First-principles data

| compound | space group | system | experiment | method | remark | result |
|---|---|---|---|---|---|---|
| TiNb2Mo | F-43m | (110) surface, 9.1 Å film | - | r2SCAN | - | surface formation energy 2.19 J m-2 |
| Co7Ga3 | #12 | (010) surface plane, film thickness 8.1 Å | - | PBEsol | - | net magnetic moment μ 0.84 μB per atom |
| ordered SnS0.5Se1.5 | #31 | ultrathin sheet, 1-layer | - | MGGAC | doubtful | valence band maximum below the vacuum level 6.82 eV |
| KRb2MoSe4 | I-42m | - | - | TM | - | maximum local spin moment 0.769 Bohr magnetons |
| NaTlO2 | #141 | mercury atom occupying a sodium lattice site (Hg_Na), 1 out of 8 | - | r2SCAN | - | lattice parameter a 4.782 Å; c-axis lattice parameter 9.541 Å; average of the 6 shortest interatomic distances from the doping site 2.441 Å; ΔV_atom/V_atom 1.600 % |
| Ca3PdAl3Ge2 | #189 | - | - | PBEsol | without LO-TO splitting | highest phonon wavenumber at q = 0 (without LO–TO splitting) 313 1/cm |
| Sr4IrO6 | #167 | - | volume = 14.79 Å³/atom (diffraction) | SevenNet-l3i5 (machine-learned potential) | - | atomic volume 15.2 A^3/atom |
| SrYPb6 | #225 | - | - | r2SCAN | - | bulk elastic modulus 47 GPa |
| RbHI2 | #140 | - | - | r2SCAN-L | - | conduction-band effective mass 0.78 mₑ |
| In3Ga2P2As3 | Cm | - | - | r2SCAN+D3(BJ)-ATM | - | atomic volume 24.7 A^3/atom |
| HfSi2 (hafnium disilicide) | #15 | gallium atom occupying a hafnium lattice site (Ga_Hf), 1 out of 10 | - | r2SCAN+SOC | doubtful: it includes the strain energy of another functional's geometry | ΔE_sub 4.34 eV |
| MnCo2Sn | #225 | - | ordered moment = 4 μB (L2_1, for Mn) | PBEsol | - | electronic DOS in a window of about ±0.4 eV centered on the Fermi energy 0.441 states/eV per atom; maximum local spin moment 3.146 Bohr magnetons |
| ordered Mg0.5Zn0.5Ga3 | #123 | neutral gallium-site vacancy (V_Ga) (next to 8 Ga and 4 Mg), relative to the pure elements, supercell of 32 atoms | - | r2SCAN | - | defect formation energy -0.07 eV |
| Pb3CdSn2S6 | #2 | neutral tin-on-lead antisite (Sn_Pb) (site 1 of 2), relative to the pure elements, supercell of 36 atoms | - | HSE06 | doubtful: it includes the strain energy of another functional's geometry | defect formation energy 0.41 eV |
| Zr2PtGa2 | #127 | - | - | MACE-MPA-0 (machine-learned potential) | - | atomic volume 18.0 A^3/atom |
| Rb2CdF4 | #139 | - | - | PET-MAD-S 1.6 (machine-learned potential) | - | formation energy -2.79 eV per atom |